C13H7N3Se (P21)
functional: HSE06 hybrid DFT
calculated least direct gap: 1.29 eV

NbVS4 (Pmma)
functional: HSE06 hybrid DFT
calculated least direct gap: 0.95 eV

Cs2GeSi (P23, #195)
functional: HSE06 hybrid DFT
calculated least direct gap: 2.02 eV
calculated band gap with spin-orbit coupling: 2.02 eV

O6SnTi2 (P21/c, #14)
functional: r²SCAN+rVV10
calculated least direct gap: 2.98 eV

Cl4Rb2S (I4/mmm, #139)
functional: HSE06 hybrid DFT
calculated least direct gap: 3.55 eV

F13H4Mo2N (P1, #1)
functional: HSE06 hybrid DFT
calculated least direct gap: 4.89 eV

CsFeO2 (Pbca)
functional: HSE06 hybrid DFT
calculated least direct gap: 4.83 eV
density: 4.94 g/cm³
energy above competing phases: -118 meV/atom

MnO2Zn (P3m1, #156)
functional: r2SCAN meta-GGA
calculated least direct gap: 0.35 eV

NO2ScSi (Pna21, #33)
functional: HSE06 hybrid DFT
calculated least direct gap: 5.33 eV

LaS6SbTi (P21/c, #14)
functional: r²SCAN+rVV10
calculated least direct gap: 1.06 eV

AlGe2MoN5 (Imm2, #44)
functional: r2SCAN meta-GGA
calculated least direct gap: 0.83 eV

BiFMg2Se3 (P21/m, #11)
functional: r²SCAN+rVV10
calculated least direct gap: 1.47 eV

Br9Cs4O3Os2 (I4/mmm, #139)
functional: HSE06 hybrid DFT
calculated least direct gap: 1.61 eV

AsCa2I (Fd-3m, #227)
functional: HSE06 hybrid DFT
calculated least direct gap: 2.18 eV
density: 3.79 g/cm³
energy above competing phases: 8 meV/atom

Hg2S2O7 (P2)
functional: HSE06 hybrid DFT
calculated least direct gap: 4.37 eV
calculated band gap with spin-orbit coupling: 4.32 eV

O3VZr (Pnma, #62)
functional: r²SCAN+U
calculated least direct gap: 1.56 eV

LiFe(SO4)F (C2/c)
functional: r²SCANh
calculated least direct gap: 3.22 eV
density: 3.39 g/cm³
energy above competing phases: 19 meV/atom
experimental value: LiFe(SO4)F (triclinic, P-1): density 3.23 g/cm³

rutile GeO2
functional: HSE06 hybrid DFT
calculated least direct gap: 3.82 eV
density: 6.25 g/cm³
energy above competing phases: -457 meV/atom
experimental value: band gap 4.68 eV (rutile, 10 K, optical absorption), density 6.3 g/cm³ (tetragonal)

Br6GaLa (P2/c, #13), no spin
functional: r²SCAN+rVV10
calculated least direct gap: 3.42 eV

Be4CuP5Zn3 (Imm2, #44)
functional: HSE06 hybrid DFT
calculated least direct gap: 1.49 eV

InSbSe5Si (P-1, #2)
functional: r²SCAN+rVV10
calculated least direct gap: 0.26 eV

Cr3O8Re (P-3m1, #164)
functional: HSE06 hybrid DFT
calculated least direct gap: 1.04 eV
density: 6.43 g/cm³
energy above competing phases: 161 meV/atom

H6IrLiZn (F-43m, #216)
functional: r2SCAN meta-GGA
calculated least direct gap: 4.20 eV

Ge2K3LiSi2 (Pnma, #62)
functional: HSE06 hybrid DFT
calculated least direct gap: 1.95 eV
calculated band gap with spin-orbit coupling: 1.95 eV

Li4Mn(O2)3 (R3c)
functional: HSE06 hybrid DFT
calculated least direct gap: 3.42 eV
density: 2.81 g/cm³
energy above competing phases: 365 meV/atom

Ag3BiFe4O12 (Im-3, #204)
functional: r2SCAN meta-GGA
calculated least direct gap: 0.65 eV
calculated band gap with spin-orbit coupling: 0.61 eV

BNi4O7V (P2/m, #10)
functional: HSE06 hybrid DFT
calculated least direct gap: 1.63 eV
density: 5.55 g/cm³
energy above competing phases: 50 meV/atom

AlLa2O4 (P21/c, #14)
functional: r2SCAN meta-GGA
calculated least direct gap: 2.45 eV

BaTe (Pm-3m)
functional: HSE06 hybrid DFT
calculated least direct gap: 1.71 eV

B2CaO6Zr (R-3, #148)
functional: HSE06 hybrid DFT
calculated least direct gap: 6.29 eV

OSi (Pmna, #53)
functional: HSE06 hybrid DFT
calculated least direct gap: 2.61 eV

K2TiO2S (Cmcm)
functional: r²SCAN+rVV10
calculated least direct gap: 2.89 eV